Simulation summary

formula & symmetry & system & theory & remark & highest Γ-point phonon frequency [1/cm] & expt. \\
\hline
α-LiGaO$_{2}$ & - & +2.4% uniaxial strain along [11-20], other dimensions held & GGA-PBEsol & without LO-TO splitting & 552 & - \\
NiBr$_{2}$ & - & isolated sheet, on the lattice of NiCl2 & GGA-PBE & without LO-TO splitting & 226 & - \\
Rb2PbPBr & Cmmm, #65 & - & PET-OMAD-S (machine-learned potential) & without LO-TO splitting & 197 & - \\
Co3Pd3Sn2 & R3m & - & MACE-MPA-0 (machine-learned potential) & without LO-TO splitting & 202 & - \\
In$_{2}$GeSnO$_{7}$ & Cm, No. 8 & - & GGA-PBE & without LO-TO splitting & 883 & - \\
PbSnTe$_{2}$ & R-3m, No. 166 & - & PET-OMAD-S (machine-learned potential) & without LO-TO splitting & 109 & Pb0.5Sn0.5Te (alloy, cubic rocksalt, Fm-3m): highest zone-centre phonon = 41.13 cm⁻¹ (300 K, inelastic neutron scattering) \\
ZrGeO$_{4}$ & P4/nbm, No. 125 & - & SevenNet-0 (machine-learned potential) & without LO-TO splitting & 759 & ZrGeO4 (I41/a): highest zone-centre phonon = 802 cm⁻¹ (powder, Raman spectroscopy) \\
beta1-NiZn & - & - & GGA-PBE & without LO-TO splitting & 249 & - \\
In$_{4}$Te$_{2}$SeS & P3m1, No. 156 & - & PET-OMat-S+D3(BJ) (machine-learned potential) & without LO-TO splitting & 231 & - \\
Pb2ZrTiO6 & I4mm & - & r2SCAN+rVV10 & without LO-TO splitting & 819 & - \\
In$_{2}$GaAlSe$_{6}$ & Cm, No. 8 & - & MACE-MPA-0 (machine-learned potential) & without LO-TO splitting & 250 & - \\
L10 FePt & P4/mmm & +1.6% biaxial strain in the (001) plane, other dimensions held & GGA-PBE & without LO-TO splitting & 211 & - \\
ZnSiN$_{2}$ & P3m1, No. 156 & - & PET-MAD-S 1.6 (machine-learned potential) & without LO-TO splitting & 1020 & - \\
MgAg$_{2}$Sc & Fm-3m, No. 225 & - & vdW-DF-C09 & without LO-TO splitting & 256 & - \\
Mg$_{4}$HgTe$_{5}$ & Imm2, No. 44 & - & GGA-PBE & without LO-TO splitting & 260 & - \\
YIn3Te4 & I422 & - & SevenNet-0 (machine-learned potential) & without LO-TO splitting & 133 & - \\